Simulation summary

compound; space group; case; functional; remark; total magnetic moment per atom [μB/atom]; observed
Na2Cr2Al2O7; Cc; -; DFT (r2SCAN); -; 0.46; -
La2MnFeSi2; P-4m2; -; revTPSS; -; 0.35; -
antiperovskite Gd3AlC; -; biaxially strained by +1% in the (001) plane, cell otherwise fixed; DFT (r2SCAN); -; 4.25; -
Mg2FeZn2O5; C2/m; -; PBE+U; -; 0.00; -
triiron silicide; Pm-3m; -; revTPSS; -; 1.57; Fe3Si (Fm-3m): saturation moment per atom = 1.2 μB (saturation magnetization)
HfNiB4; Pbam; -; DFT (PBE); -; 0.00; -
Co3Ge2S2; R-3m; uniaxial strain ∥ [0001]: -1.2%; DFT (PBEsol); -; 0.08; -
TaWCo6; P4/mmm; uniaxial strain ∥ [110]: -1.2%; DFT (PBEsol); doubtful; 0.00; -
SrCo2As2; I4/mmm; +6.75% [001]/[110] shear strain; DFT (r2SCAN); -; 0.24; -
cubic LaCoO3; Pm-3m; at 1.5 GPa; DFT (PBE); -; 0.27; LaCoO3 (phase not stated): saturation moment per atom = 0.12 μB (10 K, tensile-strained epitaxial film on LSAT(110), magnetization curve)
FePdNi6; P4/mmm; -; DFT (r2SCAN); -; 0.95; -
MgMnO2; P3m1; -; DFT (PBEsol); -; 1.25; -
chromium(III) oxychloride; -; sheet, +2.4% equibiaxial in-plane strain; DFT (r2SCAN); -; 1.00; -
FeCo2Pd; P4mm; biaxially strained by +3.6% in the (110) plane, cell otherwise fixed; DFT (PBE); -; 1.66; -
Fe3N4; Fd-3m; -; DFT (PBEsol); -; 0.41; -
VFe; Pm-3m; -; DFT-LDA; -; 0.36; net moment = 0.41 μB/atom (roughly)
RuPdGe; P4/nmm; (001) in-plane biaxial strain of +3%; DFT (PBEsol); -; 0.00; -
VZn2Ge; P4/mmm; -; DFT-LDA; -; 0.00; -
Hf9V3WAs; P6_3/mmc; -; DFT (PBE); -; 0.00; -
NiFeSe2; P-4m2; -; DFT-LDA; not the ground state; 0.19; -
Ge2VSbTe5; P3m1; -; DFT-LDA; -; 0.23; -
EuSrO2; Pm; -; DFT (r2SCAN); -; 1.75; -
rutile-type manganese difluoride; -; -; DFT (r2SCAN); -; 0.00; -
YMn2Ge2C; P4/mmm; -; DFT (PBE); -; 0.23; -